{"formula": "monoclinic KEuGeS4", "sg": "P21", "xc": "HSE06+D3", "magnetic moment [Bohr magnetons per atom]": 0.9}
{"formula": "monoclinic AuTeI", "sg": "P21/c", "xc": "vdW-DF3-opt2", "lattice parameter along the a axis [Å]": 7.108, "lattice parameter b [Å]": 7.644, "c [Å]": 7.405, "lattice angle β [deg]": 105.51, "experimental value": "a = 7.313, b = 7.624, c = 7.255 Å (crystal structure determination, on the paper's own axes)"}
{"formula": "B27 TiSi", "xc": "AM05", "atomic volume [A^3/atom]": 14}
{"formula": "MgO", "sg": "Fm-3m", "xc": "r2SCAN+rVV10", "remark": "without LO-TO splitting", "top zone-centre optical mode [1/cm]": 406, "experimental value": "highest zone-centre phonon 396 cm⁻¹ (rocksalt, single crystal, 300 K, infrared spectroscopic ellipsometry)"}